Calculated properties

hcp Ag (P63/mmc); PBEsol (remark: doubtful); energy relative to the fcc structure: 0.57 meV/atom
cotunnite (PbCl$_2$) (Pnma), +0.8% uniaxial deformation along [100]; SevenNet-l3i5 (machine-learned potential); energy relative to the unstrained cell: 0.108 meV/atom; uniaxial stress, positive in tension: 0.157 GPa
lithium cobalt vanadium oxide Li$_3$Co$_2$VO$_6$ (C2/m), -3% [010] uniaxial strain, lateral dimensions fixed; PBEsol; magnetic moment: 0.17 μB/atom
zincblende AlAs; r2SCAN (remark: without LO-TO splitting); highest zone-center phonon: 359 cm-1 [experiment: highest zone-centre phonon 363 cm⁻¹ (zinc blende, Raman)]
InGaSe2 (P-6m2), -1.6% biaxial strain in the (0001) plane; r2SCAN+D3(BJ); electron effective mass: 0.14 m_e
CoBi2GeO6 (R3), -0.75% biaxial strain in the (0001) plane; LDA; density of states within about 0.2 eV of the Fermi level: 0.627 states/eV per atom; spin polarisation near the Fermi level: -99.53 %; largest spin moment on one atom: 2.474 μB; energy relative to the unstrained cell: 1.423 meV/atom; mean in-plane stress, positive in tension: -2.355 GPa
tantalum vanadium nitride TaV$_4$N$_5$ (R$\bar{3}$m), external pressure of 8 GPa; PBEsol; lattice constant a: 2.909 Å; lattice constant c: 35.63 Å; density: 8.674 g/cm³; mean distance to the nearest neighbour: 2.045 Å
HfVSiGe (Pmm2), biaxial ε$_∥$ = +1.2%, (001) plane; PBEsol; density of states within about 0.2 eV of the Fermi level: 0.594 states/eV per atom; energy relative to the unstrained cell: 2.276 meV/atom; mean in-plane stress, positive in tension: 2.408 GPa
indium gallium phosphide InGaP$_2$ (P3m1), external pressure of 6 GPa; GW (G0W0 from PBE); calculated smallest direct gap: 1.607 eV [experiment: InGaP2 (alloy, F-43m) at ambient pressure: band gap 1.9 eV (295 K)]
LaB$_{12}$Si (P4/mmm); PBEsol; formation energy: -0.03 eV/atom
B1 LaSe; r2SCAN; density of states within about 0.2 eV of the Fermi level: 0.590 states/eV per atom; mean Fermi velocity: 7.045 10⁵ m/s
hafnium titanium vanadium nitride HfTi$_3$VN$_5$ (Cm), under biaxial strain of +2% in the (100) plane, other dimensions fixed; PBE; density of states within about 0.2 eV of the Fermi level: 0.414 states/eV per atom; energy relative to the unstrained cell: 14.43 meV/atom; mean in-plane stress, positive in tension: 11.42 GPa
lead tin titanium oxide Pb$_2$SnTiO$_6$ (I4mm); LDA; formation energy: -2.22 eV/atom
Zn$_5$S$_4$Se (R3m), -2.25% [11$\bar{2}$0] uniaxial strain, lateral dimensions fixed; PBE; electron effective mass: 0.16 m_e
hafnium zirconium oxide HfZr$_3$O$_8$ (Pmm2), biaxial ε$_∥$ = -1.6%, (100) plane; HSE06@PBE; calculated band gap: 6.08 eV
Ge$_3$Sn (P$\bar{3}$m1); SevenNet-l3i5 (machine-learned potential) (remark: without LO-TO splitting); highest zone-center phonon: 219 cm-1